First-principles data

hexagonal LuKPo2 in P63/mmc by r²SCAN+rVV10 -> electron effective mass m* 0.47 m_e
cubic SnCo3B in Pm-3m by r²SCAN -> plasma energy ħω_p 4.29 eV, Fermi velocity vF (rms) 4.57 ×10⁵ m/s, ρ·λ 13.4 ×10⁻¹⁶ Ω m², spin polarization P of the electric current 64 %
MnAu2(CN)8·8H2O in P-1 by r²SCAN+rVV10 -> volume per atom 12.0 A^3/atom; vs experiment: volume 12.89 Å³/atom (293 K, diffraction)
monoclinic HfUSe4 in C2/m by r²SCAN+rVV10 -> Hf–Se nearest-neighbor distance 2.66 Å, U–Se nearest-neighbor distance 2.81 Å
monoclinic NpCoSrO5 in C2/c by r²SCAN+U -> average atomic basin volume of strontium from Bader analysis 18.0 Å3, average atomic basin volume of cobalt from Bader analysis 11.8 Å3, average atomic basin volume of neptunium from Bader analysis 14.0 Å3, average atomic basin volume of oxygen from Bader analysis 15.6 Å3
Cr2UTcO8 in Cmmm by r²SCAN+U -> heat of formation -2.45 eV atom⁻¹
cubic ZnPt2Hf in Fm-3m by r²SCAN -> heat of formation -0.92 eV atom⁻¹
tetragonal ZnRh3 in I4/mmm by r²SCAN -> NN Rh–Rh separation 2.68 Å, Rh–Zn nearest-neighbor distance 2.68 Å
monoclinic HfPbTl2S4 in C2/c by HSE -> computed Eg 1.36 eV
trigonal Ga2LaGe2 in P-3m1 by r²SCAN -> heat of formation -0.49 eV atom⁻¹
YRu2GeC in Cmcm by r²SCAN -> shear modulus 72.0 GPa, Young's modulus (Y) 191 GPa, Poisson's ratio 0.32, calculated density 8.02 g/cm3, bulk modulus under hydrostatic loading 180 GPa, AU 0.29
monoclinic Au2Cu3Pt2 in C2/m by r²SCAN -> heat of formation -0.06 eV atom⁻¹